Calculations on a neutral phosphorus self-interstitial (P_i) in In2GaP3 (space group P21) (24-atom supercell, referenced to the pure elements) with r2SCAN yield a formation energy E_f of 3.28 eV. Measurements on undoped GaSb (zincblende, F-43m) find a band gap of 0.81 eV (4 K). Calculations on phosphorus replacing antimony (PSb) in zinc-blende gallium(III) antimonide (1 in every 16 substituted) with PBE0 yield a calculated widest band gap in the vicinity of the Fermi level of 1.525 eV and a calculated E_LUMO − E_HOMO of 1.525 eV. Calculations on PdAgO2(1 0 0) surface (space group C2/m) (film 11.5 angstroms in thickness) with MS0 yield an ionisation energy of 4.29 eV. With HSE06, we obtain for Zn2VO4(1 0 0) surface (space group C2/m) (film 10.2 angstroms in thickness) an ionisation energy of 6.62 eV. Calculations on Pb3SeTe2(0 1 0) surface (space group C2/c) (film 13.4 angstroms in thickness) with PET-OMat-S (machine-learned potential) yield a surface energy γ of 0.23 J/m2. With HSE06, we obtain for BaSbAs(11-20) surface (space group P3m1) (film 7.2 angstroms in thickness) an electron work function of 3.16 eV. Calculations on Mg3Y3Ir2Au(10-10) surface (space group P-62m) (film 6.4 angstroms in thickness) with HSE06 (remark: doubtful: it includes the strain energy of another functional's geometry) yield a surface energy γ of 1.26 J/m2. Calculations on phosphorus replacing carbon (PC) (site 1 of 2) in Nb4GaC3 (space group P63/mmc) (with 16.7% phosphorus) with HSE06 yield a N(E) within ~0.4 eV of EF of 0.309 states/eV per atom. Calculations on tricopper silicide(1 1 1) surface (space group Pm-3m) (film 10.4 angstroms in thickness) with HSE03 yield a N(E) within ~0.2 eV of EF of 0.279 states/eV per atom. With HSE06, we obtain for O substituting for C (site 1 of 3) in W4MoC5 (space group P-6m2) (20% O) a N(E) within ~0.4 eV of EF of 0.123 states/eV per atom. With PBEsol, we obtain for a neutral vacancy on the hafnium sublattice (VHf) (site 1 of 3) in Hf3Zr4CN6 (space group P1) (28-atom supercell, referenced to the pure elements) a formation energy E_f of 3.13 eV. Calculations on Sr4Pd2Au (space group R-3m) with PBEsol yield a ΔEf of -0.49 eV/atom. With PBEsol, we obtain for YCo4Sn6(1 0 0) surface (space group I-42m) (film 9.9 angstroms in thickness) an electron work function of 4.32 eV. Calculations on Zr3Ni2PdAl3 (space group P-62m) with vdW-DF yield a calculated band-gap energy of 0.00 eV. Calculations on Al substituting for Si (site 2 of 4) in TiNi3Si8 (space group C2/m) (1 in 24) with r2SCAN yield a N(E) within ~0.4 eV of EF of 0.325 states/eV per atom. Calculations on CuSn2(1 0 0) surface (space group Pnma) (film 10.7 angstroms in thickness) with HSEsol yield an electron work function of 4.44 eV. Calculations on cadmium replacing bismuth (CdBi) (next to 6 Te) in sulphotsumoite (Bi3Te2S) (with 4.17% cadmium) with LDA yield a calculated E_LUMO − E_HOMO of 0.000 eV. Calculations on iron replacing nickel (FeNi) in CoNiAl6 (space group P-6m2) (1 in every 4 substituted) with SevenNet-l3i5 (machine-learned potential) yield an energy of substitution of -0.23 eV. With HSE06, we obtain for the (0001) surface of V3C2 (space group R-3c) (4.6 Å film) a N(E) within ~0.2 eV of EF of 0.449 states/eV per atom. With r2SCAN+rVV10, we obtain for manganese replacing iron (MnFe) (4-fold site) in CuFe4NiO8 (space group C2/m) (with 25% manganese) (remark: doubtful) a calculated E_LUMO − E_HOMO of 0.000 eV. Calculations on iron replacing cobalt (FeCo) (site 1 of 5) in Mn3Co5Ni2 (space group P4mm) (with 20% iron) with PBEsol+DMFT (remark: not the ground state) yield a largest screened d-shell local moment in the paramagnetic phase of 2.213 Bohr magnetons and a largest instantaneous d-shell magnetic moment of 2.821 Bohr magnetons. As measured, undoped ZnSe (wurtzite, P63mc) has a band gap of 2.8 eV (0 K, direct). Calculations on Pb substituting for Zn in wurtzite ZnSe (space group P63mc) (1 in 18) with HSE06 yield a calculated widest band gap in the vicinity of the Fermi level of 1.589 eV and a calculated E_LUMO − E_HOMO of 1.589 eV. Calculations on a neutral vacancy on the oxygen sublattice (VO) (next to 1 Al) in ordered MgIn0.5Al1.5O4 (space group C2/m) (28-atom supercell, referenced to the pure elements) with r2SCAN yield a formation energy E_f of 5.67 eV. With PET-OMat-S (machine-learned potential), we obtain for Ca2SnTe3(1 0 0) surface (space group Immm) (film 8.9 angstroms in thickness) a surface energy γ of 0.40 J/m2.